AlGa5Si6P6 [No. 8]
functional: DFT (PBEsol)
mean high-frequency relative permittivity: 11.51
long-wavelength refractive index n∞ averaged over polarisation directions: 3.393

SrZn2 [P63/mmc], (10-10) surface, 10.0 Å film
functional: HSE06 hybrid DFT
remark: doubtful: it includes the strain energy of another functional's geometry
surface energy per unit area: 0.54 J/m^2

TiVMoCo(110) surface [No. 99], 8.5 Å thick
functional: r2SCAN meta-GGA
vacuum work function: 4.43 eV

Cu2NiO3 [No. 59]
functional: DFT (PBEsol)
remark: not the ground state
D(E) averaged from about 0.4 eV below to about 0.4 eV above EF: 0.484 states/eV per atom
electron spin polarization in an energy window around EF: 1.76 %
largest atomic spin magnetic moment: 1.378 Bohr magnetons

CrHg5O6 [No. 15], Ga_Hg (site 1 of 3), 1 out of 10
functional: r2SCAN meta-GGA
substitutional energy: -3.09 eV

La2IrIn8 [No. 123], In_i^{0}, supercell size: 33 atoms
functional: HSE06 hybrid DFT
D(E) averaged from about 0.4 eV below to about 0.4 eV above EF: 0.316 states/eV per atom

InGaZnO4 [R3m], Sr substituting for In, 1 in 4
functional: DD-RSH-CAM
calculated largest Eg near the Fermi energy: 3.236 eV
calculated energy of the lowest unoccupied state relative to the highest occupied state: 0.000 eV
M_tot per cell: 1 Bohr magnetons
largest atomic spin magnetic moment: 0.113 Bohr magnetons
experiment: undoped InGaZnO4 (phase not stated): band gap 3.4 eV

SnHg3Se4 [I-42m], Au substituting for Hg (site 2 of 2), 1 in 12
functional: PET-MAD-S 1.6 (machine-learned potential)
substitutional energy: 0.42 eV

TeBr4 (tellurium(IV) bromide) [No. 15], He_i^{0}, Te-rich limit, 30-atom supercell
functional: PET-OMat-S+D3(BJ) (machine-learned potential)
formation enthalpy: 0.38 eV

Zr2Ti2CrN5(110) surface [No. 139], 8.7 Å thick
functional: BLYP
magnetic moment per atom: 0.30 μB/atom

Pb8Te, (001) film, approx. thickness 10 Å, Sr instead of the outermost Pb
functional: SG4
vacuum work function: 3.22 eV

TiRhPtZn [I-4m2], (100) surface, 8.0 Å film
functional: DFT (PBEsol)
D(E) averaged from about 0.2 eV below to about 0.2 eV above EF: 0.780 states/eV per atom

TaMoSiC3 [P3m1], B substituting for C (next to 3 Mo and 1 Ta), 1 in 12
functional: r2SCAN+SOC
substitutional energy: 0.59 eV

InGaSe2 [No. 51], Pb_In, 1 out of 8
functional: r2SCAN+rVV10
calculated energy of the lowest unoccupied state relative to the highest occupied state: 0.000 eV

RhTeCl [C2/m], sheet, 3 layers
functional: rVV10
calculated Eg (direct): 0.753 eV
experiment: bulk RhTeCl (C2/m): band gap 0.7 eV (295 K, transmission EELS excitation onset)

Na2CrF4 [P21/c], (010) surface, 4.7 Å film
functional: r2SCAN+rVV10
calculated bandgap energy: 2.05 eV